Computed values

MoF5 (C2/m, No. 12) by r2SCAN0 → E_f -2.74 eV atom⁻¹ [experiment: formation enthalpy = -1387.4 kJ/mol, or -2.3966 eV/atom (monoclinic, 298 K)]
tetragonal U3Si by optB88-vdW → volume per atom 19.6 Å³ per atom [experiment: volume = 19.77 Å³/atom (diffraction)]
Cs2W3O9(TeO3) (P63, No. 173) by HSE06+D3, Reuss's bound, as under hydrostatic pressure → B0 50 GPa
B1 MgS, using the r²SCAN-relaxed structure by DFT-PBEsol (remark: on the structure from r²SCAN) → high-frequency dielectric constant ε∞ 5.53 [experiment: electronic permittivity = 5.11 (rock-salt)]
SnF4 (I4/mmm, No. 139) by DFT-r2SCAN → cohesive energy E_coh 3.94 eV atom⁻¹ [experiment: cohesive energy = 3.69 eV per atom (heats of formation)]
NiSO4 (Cmcm, No. 63) by r2SCAN0 → unit-cell edge length a 5.137 Å, lattice parameter b 7.822 Å, c-axis length 6.300 Å [experiment: a = 5.155, b = 7.842, c = 6.338 Å (diffraction, on the paper's own axes)]
LuCo3 (R-3m, No. 166) by DFT-r2SCAN → unit-cell edge length a 4.985 Å, c-axis length 23.651 Å [experiment: a = 4.955, c = 24.101 Å (PuNi3 type, X-ray diffraction)]
MgCu2-type YFe2 by rVV10 → net magnetization 0.96 μ_B/atom [experiment: saturation moment per atom = 0.967 μB (0 K)]
orthorhombic CuGeO3 (Pmma, No. 51) by PBE+D3 → static dielectric constant κ 8.9
cubic BaF2 (Fm-3m) by SCAN (remark: without LO-TO splitting) → highest-frequency Γ mode without LO–TO splitting 248 cm⁻¹ [experiment: highest zone-centre phonon = 240.9 cm⁻¹ (fluorite, single crystal, 300 K, Raman spectroscopy)]
baghdadite (Ca3ZrSi2O9) by HSEsol → static dielectric constant κ 11.3 [experiment: static permittivity = 10.6 (cuspidine, ceramic, microwave frequency)]
CeRh3 (Pm-3m, No. 221) by OFR2 → net magnetization 0.00 μ_B/atom
Li2WO4-I by PBE0 → theoretical band-gap energy 7.67 eV [experiment: optical gap = 3.5 eV (indirect-transition Tauc fit, Kubelka-Munk Tauc plot)]
wurtzite-stannite Cu2CdGeS4 (Pmn21) by DFT-r2SCAN → unit-cell edge length a 7.698 Å, lattice parameter b 6.536 Å, c-axis length 6.293 Å [experiment: a = 7.705 Å (powder X-ray diffraction, on the paper's own axes)]
Na2W2O7 (Cmce, No. 64) by DFT-PBEsol → E_f -2.19 eV atom⁻¹ [experiment: formation enthalpy = -574.8 kcal/mol, or -2.266 eV/atom (298 K)]
Na2ZnGe2Se6 (I4/mcm) by revPBE+D3 → unit-cell edge length a 7.569 Å, c-axis length 18.557 Å [experiment: a = 7.757, c = 18.734 Å (293 K, diffraction)]
MnP-type NiSi (Pnma, No. 62) by revPBE+D3 → B0 181 GPa [experiment: bulk modulus = 165 GPa (powder, 300 K, synchrotron X-ray diffraction in a diamond anvil cell)]
fluorite CdF2 (Fm-3m, No. 225) by AM05 → B0 102 GPa [experiment: bulk modulus = 105.4 GPa (adiabatic)]
half-Heusler NbFeSb by optB88-vdW → E_f -0.33 eV atom⁻¹
YAg (Pm-3m, No. 221) by DFT-r2SCAN → E_f -0.33 eV atom⁻¹ [experiment: formation enthalpy = -53.6 kJ/mol]
Sn2P2Se6 (P21/c, No. 14) by PBE0 → theoretical min. direct gap 2.76 eV [experiment: band gap = 1.73 eV (single crystal)]
kagome-staircase Ni3V2O8 by PBE+D3 (remark: D3 may have made this false) → unit-cell edge length a 5.879 Å, lattice parameter b 11.407 Å, c-axis length 8.192 Å [experiment: a = 5.906, b = 11.38, c = 8.24 Å (diffraction, on the paper's own axes)]
orthoferrite YFeO3, structure from r2SCAN with a Hubbard U correction by r2SCAN+U with independent particles and HSE06's gap, at long wavelengths → refractive index (RI) 2.17, refractive index anisotropy (Δn) 0.0466 [experiment: size of the birefringence = 0.034 (single crystal, n_a - n_b, light along c, wavelengths 1100-1800 nm; later compensator data somewhat smaller, polarization rotation spectrum)]
pyrochlore La2Hf2O7 by PBE0 → volume per atom 14.2 Å³ per atom
tetragonal CsPb2Br5 by LAK → E_f -1.39 eV atom⁻¹
TiN by DFT-r2SCAN → volume per atom 9.5 Å³ per atom [experiment: volume = 9.51 Å³/atom (diffraction)]
LaVO4 (P21/c, No. 14) by r2SCAN, harmonic (remark: without LO-TO splitting) → highest-frequency Γ mode without LO–TO splitting 897 cm⁻¹ [experiment: highest zone-centre phonon = 882 cm⁻¹ (single crystal, polarized Raman)]
hematite (Fe2O3) by r2SCANh → volume per atom 10.0 Å³ per atom [experiment: volume = 10.06 Å³/atom (diffraction)]
BaTi5O11 (P21/c) by PBE0 → theoretical band-gap energy 5.13 eV
Ti2Ga (P63/mmc) by rVV10 → unit-cell edge length a 4.541 Å, c-axis length 5.471 Å [experiment: a = 4.51 Å (NiAs type)]
LiMgVO4 (Cmcm) by r2SCAN0 → volume per atom 10.5 Å³ per atom [experiment: volume = 10.80 Å³/atom (293 K, diffraction)]
CoFe2O4 (Imma, No. 74) by BEEF-vdW → volume per atom 10.6 Å³ per atom